Neutral antisite S on the Ge sublattice (S(Ge)) in a sheet of GeS (32-atom cell) was studied in PBE, where its theoretical max. energy gap near E_F equals 1.438 eV and its theoretical highest occupied to lowest unoccupied eigenvalue gap equals 1.438 eV.

Within r²SCAN+rVV10, neutral antisite Bi on the S sublattice (Bi(S)) in BiCl2CuS (Cmcm) (30-atom cell) is found to have a theoretical max. energy gap near E_F of 0.581 eV and a theoretical highest occupied to lowest unoccupied eigenvalue gap of 0.000 eV. Experimentally, undoped BiCl2CuS (orthorhombic Cmcm) has a band gap of 1.25 eV (powder, UV-vis-NIR diffuse reflectance).

A neutral Zr vacancy (V(Zr)) in a sheet of S2Zr (36-atom cell) was studied in HSE06, where its theoretical max. energy gap near E_F equals 2.007 eV and its theoretical highest occupied to lowest unoccupied eigenvalue gap equals 2.007 eV.

Within PBE, Al-site Cd (Cd(Al)) (site 2 of 3) in Al3Be2GaO8 (Pm) (1 in 9) is found to have a theoretical max. energy gap near E_F of 3.279 eV and a theoretical highest occupied to lowest unoccupied eigenvalue gap of 0.000 eV.

An isolated sheet of BiSbSe2Te was studied in PBEsol, where its theoretical max. energy gap near E_F equals 0.834 eV and its theoretical highest occupied to lowest unoccupied eigenvalue gap equals 0.834 eV.

Within HSE06@PBE, Hf2SnSiO8 (I-4m2) is found to have a theoretical max. energy gap near E_F of 5.358 eV and a theoretical highest occupied to lowest unoccupied eigenvalue gap of 5.358 eV.

Within r2SCAN, Se substituting for Cl in rock-salt LiCl (Fm-3m) (1 in 27) is found to have a theoretical max. energy gap near E_F of 5.761 eV and a theoretical highest occupied to lowest unoccupied eigenvalue gap of 0.000 eV. Experimentally, undoped LiCl (Fm-3m) has a band gap of 9.33 eV.

In8Se7S (Pm) was studied in r²SCAN+D3(BJ), where its theoretical max. energy gap near E_F equals 0.911 eV and its theoretical highest occupied to lowest unoccupied eigenvalue gap equals 0.911 eV.

Within HSE06@PBE, neutral antisite Al on the In sublattice (Al(In)) in Al3InSb4 (Amm2) (32-atom cell) is found to have a theoretical max. energy gap near E_F of 1.529 eV and a theoretical highest occupied to lowest unoccupied eigenvalue gap of 1.529 eV.

PbSnTe2 (R-3m) was studied in PBE, where its theoretical max. energy gap near E_F equals 0.271 eV and its theoretical highest occupied to lowest unoccupied eigenvalue gap equals 0.271 eV.

Ge-site Al (Al(Ge)) (site 5 of 5) in Ge5N8Si (Pm) (1 in 10) was studied in LDA (remark: doubtful: the moment doesn't fit the electron count, so bands are partly filled on this k-mesh), where its theoretical max. energy gap near E_F equals 2.615 eV and its theoretical highest occupied to lowest unoccupied eigenvalue gap equals 0.000 eV.

Within PBE, Li2MoO6Zr (R3) is found to have a theoretical max. energy gap near E_F of 2.669 eV and a theoretical highest occupied to lowest unoccupied eigenvalue gap of 2.669 eV.

Within HSE06@PBE, a neutral Si self-interstitial (Si(i)) in alpha-N4Si3 (28-atom cell) is found to have a theoretical max. energy gap near E_F of 2.171 eV and a theoretical highest occupied to lowest unoccupied eigenvalue gap of 1.732 eV. In the lab, undoped N4Si3 (P31c) shows an optical gap of 5.6 eV (powder, diffuse reflectance edge).

N-site O (O(N)) (next to 4 Al) in AlGaN2 (P-4m2) (25% O) was studied in MS2, where its theoretical max. energy gap near E_F equals 1.571 eV and its theoretical highest occupied to lowest unoccupied eigenvalue gap equals 0.000 eV.

Within r2SCAN, As-site Se (Se(As)) (site 1 of 4) in Al2As4In3P (Cm) (1 in 12) is found to have a theoretical max. energy gap near E_F of 0.565 eV and a theoretical highest occupied to lowest unoccupied eigenvalue gap of 0.000 eV.

Ge3Si3N8 (P-6) was studied in HSE06@PBE, where its theoretical max. energy gap near E_F equals 4.771 eV and its theoretical highest occupied to lowest unoccupied eigenvalue gap equals 4.771 eV.

chalcopyrite AgInS2 (I-42d) was studied in vdW-DF-cx, where its theoretical max. energy gap near E_F equals 0.350 eV and its theoretical highest occupied to lowest unoccupied eigenvalue gap equals 0.350 eV. Measurements on it find a band gap of 1.9 eV (chalcopyrite).

Cl-site Se (Se(Cl)) in corderoite (Cl2Hg3S2) (I213) (12.5% Se) was studied in r²SCANh (remark: doubtful), where its theoretical max. energy gap near E_F equals 1.558 eV. Experimentally, undoped Cl2Hg3S2 (I213) has a band gap of 2.56 eV (indirect).

Within r²SCANh, Li-site Na (Na(Li)) in antifluorite Li2S (1 in 32) is found to have a theoretical max. energy gap near E_F of 4.470 eV and a theoretical highest occupied to lowest unoccupied eigenvalue gap of 4.470 eV.

Within PBEsol, In-site Sn (Sn(In)) (site 3 of 3) in GaIn3O6 (R3) (1 in 12) is found to have a theoretical max. energy gap near E_F of 1.123 eV and a theoretical highest occupied to lowest unoccupied eigenvalue gap of 0.000 eV.

cobalt blue (Al2CoO4) was studied in HSEsol (remark: doubtful), where its theoretical max. energy gap near E_F equals 4.871 eV. Measurements on Al2CoO4 (Fd-3m) find a band gap of 3.9 eV (powder, nanostructure, diffuse reflectance).

Within PBE, α-GeTe (remark: doubtful: the k-points may have missed a band edge, or a crossing of bands) is found to have a theoretical max. energy gap near E_F of 0.769 eV and a theoretical highest occupied to lowest unoccupied eigenvalue gap of 0.769 eV. Measurements on it find a band gap of 0.6 eV (distorted rock salt).

Within PBEsol+D3(BJ), In-site Pb (Pb(In)) in GaInSSe (R3m) (1 in 7) is found to have a theoretical max. energy gap near E_F of 0.289 eV and a theoretical highest occupied to lowest unoccupied eigenvalue gap of 0.000 eV.

Within HSE06, a neutral P vacancy (V(P)) (site 1 of 2) in alpha-CdP2 (24-atom cell) is found to have a theoretical max. energy gap near E_F of 0.662 eV, a theoretical highest occupied to lowest unoccupied eigenvalue gap of 0.566 eV, a total spin moment m_s of the cell of 1 μ_B and a maximum local spin moment of 0.223 μ_B. In experiments on undoped CdP2 (phase not stated), the band gap is 1.93 eV (approximate).